Formula; Space group; measured; Theory; Mean atomic volume [A^3/atom]
C4H14N2O16Se6Zn2; P-1; volume = 10.74 Å³/atom (293 K, diffraction); r2SCAN+rVV10; 10.5
AcBeUN3; P21/m; -; DFT-r2SCAN; 15.1
Nd(SH)2Cl; P21/m; -; DFT-r2SCAN; 18.8
Zr3Sb; I-4; -; DFT-r2SCAN; 23.2
HfPd5Al4; P4/mmm; -; DFT-r2SCAN; 14.9
Sc2Al; I4/mmm; -; DFT-r2SCAN; 21.2
Pd5ZnSb; P4/mmm; -; DFT-r2SCAN; 16.5
Pu2O2Te; I4/mmm; -; DFT-r2SCAN; 20.3
Ru5ZnAl6; Immm; -; DFT-r2SCAN; 13.4
Pt2AuZn; R-3m; -; DFT-r2SCAN; 15.4
La6CoIr; R-3; -; DFT-r2SCAN; 34.2
Ti2Pd3Cu4; C2/m; -; DFT-r2SCAN; 13.5
Ba3Zn2In2Ge4; P-3m1; -; DFT-r2SCAN; 28.0
ZrPd15Sn4; P4/mmm; -; DFT-r2SCAN; 16.0
Li2UTiS4; P2/m; -; DFT-r2SCAN; 18.8
Ag12TeO7; R-3; -; DFT-r2SCAN; 14.7
KRu2(P2O7)2; P-1; -; DFT-r2SCAN; 12.5
KNpCl6; P-31c; -; r2SCAN+rVV10; 30.8
La2Cu4Ga3Ge; P-4m2; -; DFT-r2SCAN; 18.3
LiMgZnF6; P42nm; -; DFT-r2SCAN; 10.7
Cs2UBr5F; Cm; -; r2SCAN+U; 38.4
SrIn4; I4/mmm; -; DFT-r2SCAN; 29.2
Ca2TaWO6; P21/c; -; r2SCAN+U; 12.3
C19H14N2; P-1; -; r2SCAN+rVV10; 9.5
Y8GeP3Te4; R-3m; -; r2SCAN+rVV10; 26.1
La2AuSb; Cmcm; -; r2SCAN+rVV10; 31.2
NbV4Mn5; P4/mmm; -; DFT-r2SCAN; 13.8
Sc3Ni4Sn4; Immm; -; DFT-r2SCAN; 18.0
MgP3O9; Cc; -; DFT-r2SCAN; 12.7
USnCl6; P-31c; -; r2SCAN+U; 30.8
Tl2Ta2O7; Fd-3m; -; DFT-r2SCAN; 13.6
V6W5Mo; Immm; -; DFT-r2SCAN; 14.4